Q: What does PBE give for LiAg2 (P-62m)?
A: The volume is 16.7 Å³/atom.

Q: What does PBEsol give for Pb₂ZrTiO₆ (P4/mmm)?
A: The volume is 13.1 Å³/atom.

Task: estimate the PBEsol result for K₅AgTe₃ (P-62m).
Answer: volume 42.5 Å³/atom

In experiments on SiC (P63mc), the volume is 10.34 Å³/atom (diffraction).
Q: What does optB88-vdW give for 2H-SiC (P63mc)?
A: The volume is 10.5 Å³/atom.

Task: estimate the MACE-MPA-0 (machine-learned potential) result for Sc₅AlN₆ (P2/m) (-2% strain applied along the [001] axis).
Answer: volume 10.9 Å³/atom

Task: estimate the PET-MAD-S 1.6+D3(BJ) (machine-learned potential) result for AsSbSe₂Te (P2/m).
Answer: volume 26.6 Å³/atom

Task: estimate the LDA+U result for CrAlO₂Cl₂ (Pmm2) (+3% strain applied along the [010] axis).
Answer: volume 14.9 Å³/atom

Task: estimate the r²SCAN+rVV10 result for Sr₂ZrSnO₆ (P4mm).
Answer: volume 13.7 Å³/atom

Q: What does PBE+D3(BJ) give for Re2S3Se (P3m1) (at 1.5 GPa)?
A: The volume is 16.9 Å³/atom.

Q: What does r²SCAN+rVV10 give for SbAlP₂ (Cm)?
A: The volume is 23.7 Å³/atom.

Q: What does PBE+D3(BJ) give for TiWS3Se (P3m1) (+1.5% biaxial strain in the (0001) plane)?
A: The volume is 18.8 Å³/atom.

Task: estimate the GFN1-xTB (tight binding) result for Ge₅Si (P3m1).
Answer: volume 23.9 Å³/atom